Calculated properties

PET-OMAD-S (machine-learned potential) predicts that WZr3Te8 in Imm2, orthorhombic (remark: doubtful: it includes the strain energy of another functional's geometry) has a ΔEf of -0.58 eV atom⁻¹.
DFT (PBE) gives a freestanding sheet of MoSSe (in-plane strain: +1%, biaxial) (remark: doubtful) an E_vac − E_VBM of 5.97 eV.
MACE-MPA-0+D3(BJ) (machine-learned potential) predicts that InNbC2 in P63mc has a ΔEf of 0.59 eV atom⁻¹.
HSE06@PBE predicts that wurtzite boron monophosphide has a theoretical min. direct gap of 3.598 eV. In experiments on BP (F-43m), the smallest direct gap is 4.25 eV (film, photo- and electroreflectance).
DFT (PBE) predicts that LuTaPtZn in P4mm, tetragonal (in the unit cell of ScTaPtZn) has a density of electronic states g(E) within roughly 0.2 eV on either side of the Fermi level of 0.658 states/eV per atom and an average Fermi velocity of 3.934 10⁵ m/s.
WC gives TaVN2 in P-6m2, hexagonal (-1.2% (10-10) biaxial strain) (remark: doubtful) a density of electronic states g(E) within roughly 0.2 eV on either side of the Fermi level of 0.100 states/eV per atom.
EAM (force field) gives Ni3Fe in R-3m (at 12 GPa) a volume of 10.2 Å3/atom. When Ni3Fe (Pm-3m) at ambient pressure is measured, the volume is 11.14 Å³/atom (diffraction).
DFT (PBE) predicts that WMo3Co4 in P-6m2 has a density of electronic states g(E) within roughly 0.2 eV on either side of the Fermi level of 1.068 states/eV per atom, a spin polarisation near the Fermi level of -17.18 % and a maximum site-projected spin moment of 0.545 μB.
SCAN predicts that Sr2AlTaO6 (strontium aluminum tantalate) in P4/mmm, tetragonal (ε_biax = +1.5% in the (001) plane, all other strains zero) has a directional harmonic mean hole mass ⟨1/mh*⟩⁻¹ of 1.289 m_0.
GFN1-xTB (tight binding) predicts that Cu (copper) (at p = 2.5 GPa) has a volume of 13.5 Å3/atom. Experimentally, Cu (Fm-3m) at ambient pressure has a volume of 11.81 Å³/atom (diffraction).
RPBE gives Ge3Si in P-3m1, trigonal (ε_[0001] = +1.6%, uniaxial) a wavenumber of the lowest-lying optical phonon at the Brillouin zone centre (negative if imaginary) of 55.55 cm^-1.
DFT (PBE) gives BaPbF4 in R-3m, rhombohedral (in the unit cell of SrPbF4) a theoretical bandgap of 4.59 eV.
DFT (PBE) gives CdHfSb2 in P3m1, trigonal a calculated density of 7.294 g cm⁻³, a mean nearest-neighbour distance of 2.867 Å, a lattice parameter along the a axis of 4.706 Å, a length of lattice vector c of 6.345 Å and a mean bond length between the Hf site and its 4 nearest neighbours of 2.880 Å.
DFT (PBE) gives tetragonal lead titanium oxide (at p = 16 GPa) a wavenumber of the lowest-lying optical phonon at the Brillouin zone centre (negative if imaginary) of 20.97 cm^-1, an average electronic part of the relative permittivity of 8.076 and a mean long-wavelength refractive index of 2.842. Experimentally, PbTiO3 (P4mm) at ambient pressure has an electronic permittivity of 6.25. Experimentally, PbTiO3 (tetragonal, P4mm) at ambient pressure has a refractive index of 2.75 (at 589 nm).
HSE06@PBE predicts that a freestanding sheet of W2MoS3Se3 has a theoretical bandgap of 2.16 eV.
rVV10 gives VMo3Te2S6 in Pm, monoclinic (+1.6% strain along the [100] axis, no transverse cell relaxation) a density of electronic states g(E) within roughly 0.4 eV on either side of the Fermi level of 0.440 states/eV per atom, a ΔE vs. the undeformed cell of 2.633 meV atom⁻¹ and a uniaxial stress (+ tensile, − compressive) of 2.487 GPa.